First-principles data

ordered Ta0.8Nb0.2N in P-6m2 by DFT (PBEsol) -> volume 10.6 Å^3/atom
RuRh5 in P2/m by HSE06 hybrid DFT -> volume 13.4 Å^3/atom
ScLuTe3 in Cmc21 by HSE06+D3(BJ) -> volume 29.9 Å^3/atom
GaAl4As3P2 in R3m by r2SCAN meta-GGA -> volume 21.9 Å^3/atom
H2P2ZrO6 in P-3m1 by rVV10 -> volume 12.8 Å^3/atom [experimental value: volume = 12.89 Å³/atom (diffraction)]
RuPtGaGe in F-43m by OFR2 -> volume 14.2 Å^3/atom
WMoO6 in R3m, -1% uniaxial strain along [0001] by HSE06 hybrid DFT -> volume 13.9 Å^3/atom
Mn3Pb in P63/mmc by MACE-MPA-0 (machine-learned potential) -> volume 15.1 Å^3/atom
Al3B3As4Sb2 in P3m1, (0001) plane strained biaxially by +1.5% by SG4 (remark: doubtful: the k-mesh, or the interpolation on it, may be too coarse) -> volume 19.9 Å^3/atom
Cd6Ga2N in Fm-3m by DFT (PBEsol) -> volume 19.3 Å^3/atom
CsAu2RhCl6 in R-3 by r2SCAN meta-GGA -> volume 30.4 Å^3/atom
Mg4ZnS4Se in R3m by MACE-MPA-0 (machine-learned potential) -> volume 23.4 Å^3/atom